DFT results

C₃H₄OSe (space group P1̄) was studied in r²SCAN+rVV10, where its calculated band-gap energy equals 2.24 eV.
ordered SrTe₀.₅S₀.₅ (space group R3̄m) was studied in r2SCAN, where its calculated band-gap energy equals 1.97 eV.
Within r2SCAN, LuNiPb (space group P6̄2m) is found to have a calculated band-gap energy of 0.00 eV.
Within r2SCAN, Be₃MnN₃ (space group C222₁) is found to have a calculated band-gap energy of 0.51 eV.
HgZn2F6 (space group C2/m) was studied in HSE06, where its calculated band-gap energy equals 4.04 eV.
CsBiS2 (space group R-3m) was studied in r²SCAN+rVV10, where its calculated band-gap energy equals 1.60 eV. Experimentally, CsBiS2 (γ) has a band gap of 1.1 eV.
Ag₂HgSnSe₄ (space group Pc) was studied in HSE06, where its calculated band-gap energy equals 0.64 eV.
Within r²SCAN+rVV10, RbLuSe₂ (space group R3̄m) is found to have a calculated band-gap energy of 2.28 eV.
Within PBE+U, NaV₂F₆ (space group P312) is found to have a calculated band-gap energy of 0.69 eV.
Within r2SCAN, Mg₂AlSi₂N₅ (space group P1) is found to have a calculated band-gap energy of 4.64 eV.
Within r2SCAN, Ba₂BeIrO₆ (space group P3̄m1) is found to have a calculated band-gap energy of 0.74 eV.
Within r²SCAN+rVV10, BiIn2Te2 (space group R-3m) is found to have a calculated band-gap energy of 0.08 eV.
PdSeS (space group P-1) was studied in HSE06, where its calculated band-gap energy equals 1.08 eV. When PdSeS (alloy, Pbca) is measured, the band gap is 0.65 eV.
Within HSE06, RbPbSb (space group Imm2) is found to have a calculated band-gap energy of 0.67 eV.
AgBiHf₂O₆ (space group Pmc2₁) was studied in HSE06, where its calculated band-gap energy equals 3.77 eV.
Within HSEsol, K₂SnTe₅ (space group I4/mcm) is found to have a calculated band-gap energy of 1.05 eV.
Ta₅Os₄Ir₄Pt₃ (space group P4̄2m) was studied in PBE, where its calculated band-gap energy equals 0.00 eV.
Within HSE06, Cs₂Te₃ (space group Cmc2₁) is found to have a calculated band-gap energy of 1.20 eV.
NaTl₃Te₄ (space group I422) was studied in HSEsol, where its calculated band-gap energy equals 0.77 eV.
Within r2SCAN, NaTiO(BO₃) (space group P6̄c2) is found to have a calculated band-gap energy of 3.42 eV.
CsBa₂YPa₂O₉ (space group P3̄m1) was studied in HSE06, where its calculated band-gap energy equals 5.29 eV.
Within HSE06, KCuZnTe₂ (space group I4̄m2) is found to have a calculated band-gap energy of 1.96 eV.
Mn₂HfZrO₆ (space group R3) was studied in HSE06, where its calculated band-gap energy equals 4.55 eV.
Within r²SCAN+rVV10, Ni₃Bi₂S₂ (space group Pmm2) is found to have a calculated band-gap energy of 0.00 eV. In the lab, Ni3Bi2S2 (C2/m) shows a band gap of 0 eV (a metal, no gap).
Hg₃S₂F₂ (space group I2₁3) was studied in DD-r²SCANH with spin-orbit coupling, where its calculated band-gap energy equals 3.74 eV.
Within DD-r²SCANH, ordered Na₀.₈Li₀.₂F (space group C2/m) is found to have a calculated band-gap energy of 13.38 eV.
Gd₂O₂(SO₄) (space group C2/c) was studied in r2SCAN, where its calculated band-gap energy equals 4.84 eV.
CsBe₂Br₂F₃ (space group P3̄m1) was studied in HSE06, where its calculated band-gap energy equals 6.13 eV.
Bi₂Ge₃Te₆ (space group R3̄m) was studied in r²SCAN+D4, where its calculated band-gap energy equals 0.71 eV. Measurements on Bi2Ge3Te6 (R-3m) find a band gap of 0.24 eV (0 K, intrinsic conductivity against temperature).
Ag₂WS₄ (space group I4̄2m) was studied in HSE06, where its calculated band-gap energy equals 2.11 eV.
antiperovskite Na₃HTe was studied in HSE06, where its calculated band-gap energy equals 3.52 eV.
Pb₂LuSbO₆ (space group R3) was studied in HSE06, where its calculated band-gap energy equals 4.13 eV.